DFT results

PBEsol run on VF3 in Pm-3m, spins parallel finished: average volume per atom = 14.1 Å³ per atom; vs expt.: VF3 (R-3c): volume = 12.95 Å³/atom (diffraction)
r2SCAN run on As4PbS8 in F-43m, cubic, at a pressure of 4.5 GPa finished: density of states N(E) averaged over approximately EF ± 0.4 eV = 0.229 states/eV per atom
MACE-MPA-0 (machine-learned potential) run on MnFeAu4Ga2 in P4/mmm (remark: doubtful: it relaxed to a cell whose proportions differ from the given one's by over 8%) finished: formation energy from the elements = -0.04 eV/atom
vdW-DF-cx run on In5B2N5P2 in R3m finished: calculated energy gap = 0.00 eV